Calculated properties

Task: estimate the DFT-r2SCAN result for ordered Ta₀.₅Nb₀.₅W₃ (space group Cmmm, #65).
Answer: computed band gap 0.00 eV

Q: What does r2SCAN+rVV10 give for magnesium gallium selenide (space group I4̄2m, #121)?
A: The computed band gap is 1.69 eV.
Measurements on MgGa2Se4 (defect chalcopyrite-like, tetragonal, I-4) find a band gap of 2.96 eV (powder, 300 K, UV-Vis-NIR diffuse reflectance).

Task: estimate the DFT-r2SCAN result for ordered Rb₀.₄K₀.₆F (space group C2/m, #12).
Answer: computed band gap 6.25 eV

Q: What does r2SCAN+U give for Na₄NiF₆ (space group R3̄c, #167)?
A: The computed band gap is 5.35 eV.

Task: estimate the DFT-HSE06 result for LiMgRhH₆ (space group P4̄3m, #215).
Answer: computed band gap 3.85 eV

Q: What does DFT-HSE06 give for SrSnBi (space group Cm, #8)?
A: The computed band gap is 0.00 eV.

Task: estimate the DFT-HSE06 result for tellurium (space group C2/m, #12).
Answer: computed band gap 0.00 eV
As measured, Te (P3121) has a band gap of 0.33 eV (298 K).

Q: What does DFT-HSE06 give for Fe₃Cr₂Sn(PO₄)₆ (space group P1, #1)?
A: The computed band gap is 0.94 eV.

Q: What does DFT-HSE06 give for dipotassium yttrium pentafluoride (space group Pnma, #62)?
A: The computed band gap is 9.22 eV.

Task: estimate the DFT-HSE06 result for BaSrMgAsP (space group Cmc2₁, #36).
Answer: computed band gap 1.62 eV

Task: estimate the DFT-HSE06 result for LiSrAmTeO₆ (space group Pc, #7).
Answer: computed band gap 3.17 eV

Q: What does DFT-HSE06 give for KMnPuBr₆ (space group P3̄1c, #163)?
A: The computed band gap is 3.39 eV.

Q: What does DFT-HSE06 give for SrPdBr₅ (space group C2/c, #15)?
A: The computed band gap is 1.04 eV.

Task: estimate the DFT-r2SCAN result for La₃CmO₄Cl₄ (space group Pmm2, #25).
Answer: computed band gap 4.12 eV

Q: What does DFT-r2SCAN give for Ti₂Ni₃Zn₂ (space group R3̄m, #166)?
A: The computed band gap is 0.00 eV.

Q: What does DFT-HSE06 give for KNa₂POS₃ (space group Cm, #8)?
A: The computed band gap is 4.26 eV.